DFT results

tetragonal HfSnO4 (P-4m2, no. 115)
functional: PBE
volume per atom: 11.6 A^3/atom

CdHgO2 (P4/mmm), +3% biaxial strain in the (001) plane, other dimensions held
functional: PBE
avg. NN distance rNN: 2.425 Å
minimum distance from Cd to its nearest neighbors: 2.425 Å
maximum distance from Cd to its first-shell neighbors: 2.508 Å

tetragonal VNbMo2O10 (P4mm, no. 99)
functional: PBE
volume per atom: 14.6 A^3/atom

rhombohedral Cs4BiTaCl12 (R-3m, no. 166)
functional: r²SCAN+D3(BJ)-ATM
volume per atom: 32.1 A^3/atom

NaPdMnF6 (P42nm)
functional: PBE+U
magnetization M: 0.44 μB/atom

monoclinic PtNi3Ge2Si2 (Pm, no. 6)
functional: PET-OMat-S (machine-learned potential)
ΔHf: -0.42 eV per atom

orthorhombic SbF3 (Pnma, no. 62)
functional: PET-OMAD-S (machine-learned potential)
volume per atom: 15.7 A^3/atom
experiment: SbF3 (Ama2): volume 16.76 Å³/atom (diffraction)

tetragonal TaO2Br (P4/mmm, no. 123)
functional: PBE
remark: doubtful
hole conductivity effective mass (directional harmonic mean): 1.887 m0

monoclinic Mo4SSe6Te (Pm, no. 6), under uniaxial strain of +3% in the [010] direction
functional: PBE+D3(BJ)
calculated band gap: 0.57 eV

orthorhombic HfO2 (Pca21, no. 29)
functional: MS2
remark: doubtful: it includes the strain energy of another functional's geometry
energy relative to the fluorite phase: -59.70 meV per atom

chalcopyrite CuInSe2, +1% biaxial (110) strain at constant perpendicular cell length
functional: PBE
calculated band gap: 0.00 eV
experiment: unstrained CuInSe2 (I-42d): band gap 1.04 eV (298 K)

trigonal Ag2PdGe (P3m1, no. 156), P = 5 GPa
functional: PW91
remark: doubtful: the k-mesh, or the interpolation on it, may be too coarse
DOS near EF (about ±0.2 eV): 0.348 states/eV per atom
average Fermi velocity: 6.934 10⁵ m/s